According to r2SCAN meta-GGA, CoRh2Cr (#139) has a net spin moment of 1.36 μB per atom.

At the DFT (PBEsol) level, Pb5CdS6 (C2/m) shows a lowest zone-center optical phonon frequency (negative if imaginary) of 47.93 cm^-1.

According to DFT (PBEsol), Ti substituting for Zr (site 1 of 2) in HfZr4Co5 (P4/mmm) (1 in 16) has an a of 3.136 angstrom, a cell parameter along the c axis of 15.55 angstrom, an average bond length at the dopant site (8 nearest neighbors) of 2.622 angstrom and a ΔV_atom/V_atom of -0.937 %.

At the r²SCAN+D3(BJ) level, Ge3AsP2 (C2/m) shows a conduction-band effective mass of 0.38 m_0.

At the HSE12s level, neutral interstitial nitrogen (N_i) in In3Co2Zr3 (#157) (periodic cell with 24 atoms) shows a DOS near E_F (about ±0.4 eV) of 0.278 states/eV per atom.

According to MS-PBEl, Os3O6BrCl5 (#42) (remark: doubtful: it includes the strain energy of another functional's geometry) has a heat of formation of -0.49 eV per atom.

At the r2SCAN meta-GGA level, In5Rh6La(010) (#65) (6.8 Å thick film) shows a mean nearest-neighbour distance of 2.771 angstrom, a film thickness measured between the outermost atomic centers of 4.958 angstrom and a minimum distance between any two atoms of 2.709 angstrom.

At the r²SCAN+rVV10+SOC level, Ti2Hf2N3(001) (#12) (10.1 Å thick film) shows a surface energy σ of 2.44 J m⁻².

According to rev-vdW-DF2, a neutral platinum-on-tellurium antisite (Pt_Te) (site 2 of 2) in Pt3S2Se2Te2 (#156) (relative to the pure elements, supercell of 36 atoms) has a defect formation energy of 1.05 eV.

According to SevenNet-l3i5 (machine-learned potential), tungsten substituting for indium (W_In) in cubic InAs (#216) (site fraction 1/16) has a substitution energy E_sub of 2.63 eV.

According to HSE06 hybrid DFT, carbon substituting for boron (C_B) in a sheet of BSe (site fraction 1/32) has a CBM depth below vacuum of 3.02 eV.

At the PET-OMat-S+D3(BJ) (machine-learned potential) level, MgHg2STe2 (P1) shows an atomic volume of 30.9 Å³ per atom.

According to HSE06 hybrid DFT, the (110) surface of Ra2SrPtO6 (Fm-3m) (6.1 Å film) (remark: doubtful) has a calculated band gap E_g of 0.59 eV.

At the r2SCAN meta-GGA level, a neutral Ti vacancy in TiNb4C4 (I4/m) (36-atom cell) shows an average nearest-neighbor outward relaxation at the defect site of 0.052 angstrom and a maximum change in position of a host atom of 0.052 angstrom.

According to DFT (PBEsol), SnV7 (#139) has a bulk elastic modulus of 184 GPa.

At the r2SCAN meta-GGA level, BiTi2(100) (#139) (6.1 Å thick film) shows a DOS near E_F (about ±0.2 eV) of 1.440 states/eV per atom.

At the HSEsol level, MgCN2(11-20) (#194) (4.9 Å thick film) shows an ionization potential of 5.75 eV.

According to PET-OMAD-S (machine-learned potential), PdLaGe2Si (#107) has a heat of formation of -0.74 eV per atom.

At the r2SCAN meta-GGA level, Y3O4Cl (#63) shows an a of 4.023 angstrom, a unit-cell edge length b of 11.62 angstrom and a cell parameter along the c axis of 11.60 angstrom.

According to revPBE0, TiSn2O4 (#135) has a calculated width of the largest electronic gap close to E_F of 2.711 eV and a calculated ε(lowest unoccupied) − ε(highest occupied) of 2.711 eV. In the lab, it shows an optical gap of 1.5 eV (roughly, the onset of the photovoltage, at an unstated temperature, by surface photovoltage spectroscopy, on a powder).

According to r2SCAN meta-GGA, YLuCl2F4 (I4/mmm) has a conduction-band effective mass of 1.05 m_0.

At the HSE06 hybrid DFT level, Ni2MgCa2(100) (#71) (10.3 Å thick film) (remark: doubtful) shows a DOS near E_F (about ±0.2 eV) of 0.389 states/eV per atom.

According to r2SCAN meta-GGA, TlAgO2(11-20) (#166) (6.9 Å thick film) has a CBM depth below vacuum of 5.09 eV.

According to HSE06 hybrid DFT, Sr2MnO3Cl (P4/nmm) has a largest local spin magnetic moment μ_spin of 3.432 μ_B.